Computed values

When rocksalt potassium iodide is calculated with optB88-vdW, the v_L is 2.68 km/s, the transverse sound speed c_T is 1.48 km/s and the Debye temperature is 131 K. Experiment gives KI (Fm-3m) a longitudinal speed of sound of 2.536 km/s (rock salt, single crystal, 295 K, Hill average of single-crystal constants, ultrasonic pulse), a transverse speed of sound of 1.387 km/s (rock salt, single crystal, 298 K, Hill average of single-crystal constants, ultrasonic pulse) and a Debye temperature of 132 K (rocksalt, calorimetric, low-temperature limit).
We ran r²SCAN+D3 on NaCl-type rubidium bromide and found that its v_L is 2.72 km/s, its transverse sound speed c_T is 1.47 km/s and its Debye temperature is 133 K. In experiments on it, the longitudinal speed of sound is 2.585 km/s (rock salt, single crystal, 295 K, Hill average of single-crystal constants, ultrasonic pulse), the transverse speed of sound is 1.403 km/s (isotropic speed) and the Debye temperature is 134 K (NaCl type, calorimetric).
We ran BLYP on spinel MnCr2S4 in Fd-3m and found that its v_L is 5.80 km/s, its transverse sound speed c_T is 3.20 km/s and its Debye temperature is 395 K.
When fluorite cadmium fluoride in Fm-3m, No. 225 is calculated with OFR2, the v_L is 4.91 km/s, the transverse sound speed c_T is 2.25 km/s and the Debye temperature is 317 K. In experiments on CdF2 (Fm-3m), the longitudinal speed of sound is 4.838 km/s (fluorite, 295 K, Hill average of single-crystal constants, ultrasonic pulse), the transverse speed of sound is 2.26 km/s (fluorite, 295 K, Hill average of single-crystal constants, ultrasonic pulse) and the Debye temperature is 317 K (CaF2 type, 298 K, diffraction, X-ray Debye-Waller factors).
We ran GGA-PBE on MnGeO3 in Pbca and found that its v_L is 5.06 km/s, its transverse sound speed c_T is 2.75 km/s and its Debye temperature is 390 K. As measured, MnGeO3 (Pbca) has a Debye temperature of 230 K (orthopyroxene (enstatite type), calorimetric, from heat capacity between 15.6 and 29 K). As measured, MnGeO3 (ilmenite structure, R-3) has a longitudinal speed of sound of 6.96 km/s (polycrystal) and a transverse speed of sound of 3.61 km/s (polycrystal).
When D88 Zr5Si3 is calculated with revPBE, the v_L is 6.38 km/s, the transverse sound speed c_T is 3.77 km/s and the Debye temperature is 461 K. In experiments on it, the Debye temperature is 434 K (calorimetric, low-temperature specific heat).
We ran rVV10 on corundum-type V2O3 in R-3c and found that its v_L is 8.19 km/s, its transverse sound speed c_T is 4.35 km/s and its Debye temperature is 666 K. In the lab, V2O3 (R-3c) shows a longitudinal speed of sound of 7.517 km/s (α-Al2O3 type (trigonal), single crystal, 273 K, Hill average, ultrasonic pulse), a transverse speed of sound of 4.058 km/s (α-Al2O3 type (trigonal), single crystal, 273 K, Hill average, ultrasonic pulse) and a Debye temperature of 625.2 K (α-Al2O3 type (trigonal), single crystal, 298 K, from elastic constants, from Hill average moduli, ultrasonic pulse).
When BaSn5 in P6/mmm, No. 191 is calculated with vdW-DF-cx, the v_L is 3.10 km/s, the transverse sound speed c_T is 1.64 km/s and the Debye temperature is 175 K. Measurements on BaSn5 (P6/mmm) find a Debye temperature of 182.5 K (hexagonal, AlB2-derived variant, single crystal, calorimetric, relaxation heat capacity).
When griceite (lithium fluoride) is calculated with r²SCAN, the v_L is 7.76 km/s, the transverse sound speed c_T is 4.69 km/s and the Debye temperature is 771 K. When it is measured, the longitudinal speed of sound is 7.16 km/s, the transverse speed of sound is 4.29 km/s (298 K) and the Debye temperature is 734 K (from elastic constants, limit T to 0 K).
When La2O2(SO4) (lanthanum oxysulfate) in C2/c, No. 15 is calculated with vdW-DF-cx, the v_L is 5.51 km/s, the transverse sound speed c_T is 2.77 km/s and the Debye temperature is 386 K. Experimentally, it has a Debye temperature of 360 K (powder, calorimetric, common value for Y, La and Eu compounds, +/-50 K, heat-pulse calorimetry).
When chalcopyrite cadmium tin phosphide is calculated with optB88-vdW, the v_L is 4.52 km/s, the transverse sound speed c_T is 2.44 km/s and the Debye temperature is 271 K. In experiments on CdSnP2 (I-42d), the Debye temperature is 264 K (chalcopyrite).
We ran rVV10 on Mo (molybdenum) in Im-3m, No. 229 and found that its v_L is 6.47 km/s, its transverse sound speed c_T is 3.47 km/s and its Debye temperature is 456 K. In the lab, it shows a longitudinal speed of sound of 6250 m/s (298 K), a transverse speed of sound of 3.4 km/s (293 K) and a Debye temperature of 450 K (calorimetric, low-temperature limit).
We ran GGA-PBE on layered perovskite distrontium ruthenate in I4/mmm, No. 139 and found that its v_L is 6.11 km/s, its transverse sound speed c_T is 3.24 km/s and its Debye temperature is 447 K. Experiment gives it a Debye temperature of 414 K (polycrystal, calorimetric).
We ran OFR2 on antimonselite (antimony selenide) and found that its v_L is 2.74 km/s, its transverse sound speed c_T is 1.46 km/s and its Debye temperature is 155 K. When it is measured, the Debye temperature is 240 K (orthorhombic).
We ran RPBE on titanium aluminum carbide 312 MAX phase and found that its v_L is 8.72 km/s, its transverse sound speed c_T is 5.45 km/s and its Debye temperature is 759 K. As measured, it has a longitudinal speed of sound of 8880 m/s (312 MAX phase), a transverse speed of sound of 5.44 km/s (polycrystal, ultrasonic pulse-echo) and a Debye temperature of 765 K (312 MAX phase, calorimetric).
When Os (osmium) in P63/mmc, No. 194 is calculated with GGA-PBE, the v_L is 5.82 km/s, the transverse sound speed c_T is 3.44 km/s and the Debye temperature is 467 K. As measured, it has a longitudinal speed of sound of 5750 m/s (polycrystal, 293 K), a transverse speed of sound of 3340 m/s (hcp) and a Debye temperature of 500 K (low-temperature value).